First-principles data

Within DFT-PBEsol, the point defect Ga$_{Co}$ in Co$_3$PtSi$_4$ (R3, no. 146) (site fraction 1/12) (remark: doubtful: the average over energy may be far from the value at the Fermi level itself, and can even change the other way) is found to have a mean density of states in a window of roughly ±0.4 eV centred on E$_F$ of 0.380 states/eV per atom.
The (100) surface of ZrO$_2$ (P4$_2$/nmc, no. 137) (5.4 Å thin film) was studied in RPBE, where its VBM depth below vacuum equals 4.68 eV.
Within EAM (force field), the (010) surface of NiAgCu$_2$ (P2$_1$/m, no. 11) (4.0 Å thin film) is found to have a surface energy γ of 1.50 J m⁻².
Within DFT-PBEsol, the point defect Fe$_{Co}$ in FeSi-type CoSi (x_Fe = 25%) is found to have a calculated energy gap between occupied and unoccupied states of 0.000 eV.
WO$_2$ (P6$_3$/mmc, no. 194) was studied in PBE0@PBE, where its calculated energy band gap equals 2.44 eV.
The (100) surface of SnHfO$_4$ (Cmmm, no. 65) (13.5 Å thin film) was studied in LAK, where its electron affinity equals 5.69 eV.
The (11$\bar{2}$0) surface of ordered HgS$_{0.5}$Se$_{0.5}$ (P3m1, no. 156) (8.5 Å thin film) was studied in SCAN, where its VBM depth below vacuum equals 5.73 eV.
Within DFT (LDA), a neutral O vacancy in HfSiO4 (I-4m2) (under +1% of biaxial strain in the (001) plane (on the ordered crystal's own axes), 24-atom cell, from the pure elements) (remark: doubtful: it includes the strain energy of another functional's geometry) is found to have a defect formation energy of 6.57 eV.
Within revPBE+D3(BJ), In$_4$AlGaP$_4$As$_2$ (Cm, no. 8) is found to have a m$_e$* of 0.06 m0.
Experiment gives BN (cubic, F-43m) an electron affinity of -0.3 eV. Within DFT (LDA), an ultrathin sheet of BN (Fmm2, no. 42) (layer count 3) is found to have an electron affinity of 2.31 eV.
Experiment gives MoPt2 (Immm) a = 2.748, b = 3.915, c = 8.238 Å (diffraction, on the paper's own axes). Within DFT-PBEsol, MoPt2 (Immm) is found to have an a-axis length of 2.743 angstrom, a b-axis lattice constant of 3.934 angstrom, a c of 8.261 angstrom, a crystal density of 18.11 g cm⁻³, a mean NN distance of 2.714 angstrom and a shortest nearest-neighbor distance of 2.700 angstrom.
The (11$\bar{2}$0) surface of CoNiSbI (P3m1, no. 156) (7.8 Å thin film) was studied in PET-OMat-S (machine-learned potential), where its surface energy γ equals 0.47 J m⁻².